First-principles data

Cd$_2$Sn$_2$AsSb$_3$ [C2]; vdW-DF2; volume 37.8 Å³ per atom
Ta$_4$BC [P4/mbm]; HSE06 hybrid DFT; volume 13.2 Å³ per atom
anti-CdI2-type Ta$_2$C; r2SCAN meta-GGA; volume 13.8 Å³ per atom [experiment: volume 13.77 Å³/atom (293 K, diffraction)]
SrRhPdO$_6$ (strontium rhodium palladium oxide) [P312]; PET-OMat-S (machine-learned potential); volume 14.2 Å³ per atom
Cd$_2$Ge$_3$O$_8$ [C2/m], uniaxial [100] strain of -1.2%; CHGNet 0.3.0 (machine-learned potential); volume 11.9 Å³ per atom
Cs$_4$ZnCdSb$_2$H$_2$ [Pm], uniaxial [001] strain of +1%; r2SCAN meta-GGA; volume 37.9 Å³ per atom
C$_8$H$_7$NO$_2$ [P2$_1$], under an applied pressure of 0.5 GPa; PET-MAD-S 1.6+D3(BJ) (machine-learned potential); volume 9.0 Å³ per atom [experiment: C8H7NO2 (P21) at ambient pressure: volume 9.86 Å³/atom (110 K, diffraction)]
Sr2HgGe [P4/mmm], P4/mmm order with 67% unlike pairs; DFT (PBEsol); volume 28.6 Å³ per atom
TiGeSe [P4/nmm]; PET-MAD-S 1.6 (machine-learned potential); volume 17.1 Å³ per atom
Cd$_8$S$_5$SeTe$_2$ [P2/m]; r2SCAN meta-GGA; volume 22.7 Å³ per atom
Cu3Au-type TiPt$_3$; r2SCAN meta-GGA; volume 15.1 Å³ per atom [experiment: volume 14.80 Å³/atom (diffraction)]
γ-CsPbI$_3$ [Pnma], (001)-plane biaxial strain: +0.75%; r2SCAN meta-GGA; volume 47.0 Å³ per atom [experiment: unstrained CsPbI3 (Pnma): volume 44.39 Å³/atom (293 K, diffraction)]
CdGa$_4$Sb$_4$Se [Cm]; r2SCAN meta-GGA; volume 28.9 Å³ per atom
C15 PuPt$_2$; DFT (PBEsol); volume 18.3 Å³ per atom [experiment: volume 18.53 Å³/atom (diffraction)]
HfZrTa$_4$Mo$_2$C$_6$ [Pm], (010)-plane biaxial strain: -0.75%; HSE06 hybrid DFT; volume 12.2 Å³ per atom
Ti$_4$BC [Imma], under an applied pressure of 16 GPa; r2SCAN meta-GGA; volume 12.6 Å³ per atom
SrAlGeH [P3m1], (10-10)-plane biaxial strain: -1%; MS2; volume 19.1 Å³ per atom
1T-TaS2 [P-3m1]; r²SCAN+D3(BJ); volume 19.3 Å³ per atom [experiment: TaS2 (Fmm2): volume 35.06 Å³/atom (diffraction)]
PbZn$_7$O$_8$ (lead zinc oxide) [P3m1], (0001)-plane biaxial strain: +4.5%; PET-OMAD-S (machine-learned potential); volume 13.2 Å³ per atom
Al$_2$B$_4$SbPAs$_4$ [Cm]; r²SCAN+rVV10; volume 16.8 Å³ per atom
C$_3$Te$_2$ [Cmce]; r²SCAN+D3(BJ) (remark: doubtful); volume 25.9 Å³ per atom
Li-Ca-Hg-Sn compound LiCa$_5$Hg$_5$Sn [Imm2]; r2SCAN meta-GGA; volume 25.5 Å³ per atom
CsMgBiCl$_6$ (cesium magnesium bismuth chloride) [P312], under an applied pressure of 3 GPa; DFT (PBEsol); volume 28.4 Å³ per atom
In$_2$AlN$_2$As [P3m1]; DFT (PBEsol); volume 17.4 Å³ per atom
MgW$_5$Se$_8$ (magnesium tungsten selenide) [F-43m]; r2SCAN meta-GGA; volume 21.6 Å³ per atom
Ta$_2$MoSi$_2$ (tantalum molybdenum silicide) [P4/mbm]; BEEF-vdW; volume 15.4 Å³ per atom
La2In2SeS5 [Cm]; HSE06+D3; volume 28.1 Å³ per atom
triclinic Cu₂GeS₃TeZn [P1], at a pressure of 2 GPa; HSE06 hybrid DFT; volume 20.2 Å³ per atom
Ta-Nb-Co compound TaNbCo$_4$ [P-3m1], P-3m1 chemical order, 62% hetero-pairs; MACE-MPA-0 (machine-learned potential); volume 12.8 Å³ per atom
Ta-Ru-Al compound TaRu$_4$Al$_3$ [P4/mmm]; LAK; volume 14.3 Å³ per atom
AgSO3 [P21/m]; SevenNet-0 (machine-learned potential) (remark: doubtful: it relaxed to a cell whose proportions differ from the given one's by over 8%); volume 13.4 Å³ per atom
Cu$_2$InGaO$_4$ (copper indium gallium oxide) [R-3m]; DFT (PBEsol); volume 12.3 Å³ per atom